| crystal | symmetry | case | functional | remark | result | experiment |
|---|---|---|---|---|---|---|
| hexagonal HLaS | #187 | under 3 GPa | TASK | - | harmonic mean of the directional hole effective masses 0.464 m_e | - |
| orthorhombic In2Te3 | #44 | - | rVV10 | - | volume per atom 37 Å³/atom | In2Te3 (F-43m): volume 35.18 Å³/atom (diffraction) |
| CdGaAlSe2TeS | P1 | - | DFT-LDA | - | calculated bandgap 1.3 eV | - |
| orthorhombic AgBaScTe3 | #63 | - | TASK | - | harmonic mean of the directional hole effective masses 0.319 m_e | - |
| cubic Ir7Sn | #225 | - | DFT (PBEsol) | - | volume per atom 15 Å³/atom | - |
| orthorhombic Mg5Sc3 | #65 | - | optB88-vdW | - | calculated bandgap 0.0 eV | - |
| tetragonal Al2CoFeIr2Ti2 | #115 | - | HSE06 hybrid DFT | - | calculated bandgap 0.0 eV | - |
| orthorhombic Ga3PdY4 | #44 | - | OFR2 | - | calculated bandgap 0.0 eV | - |
| orthorhombic Cu5Ni | #65 | under 10 GPa | r2SCAN meta-GGA | - | first-shell Ni bond distance (max.) 2.475 Å; volume change -4.948 % | - |
| cubic LiMnRu2 | #225 | - | DFT (PBEsol) | not the ground state | N(E) within ~0.2 eV of EF 1.160 states/eV per atom; ⟨vF⟩ 2.514 10⁵ m/s; spin polarization ratio near the Fermi energy 47.17 %; Voigt–Reuss–Hill shear modulus 71.13 GPa; polycrystalline Young's modulus (Hill) 191.8 GPa; single-crystal elastic constant C11 280.3 GPa | - |
| trigonal GaIn3Se4 | #156 | uniaxial strain ∥ [11-20]: -0.8% | PBE0@PBE | - | calculated lowest direct bandgap 1.746 eV | - |
| monoclinic C2H6Hg | #14 | - | HSE06+D3 | - | calculated bandgap 5.3 eV | - |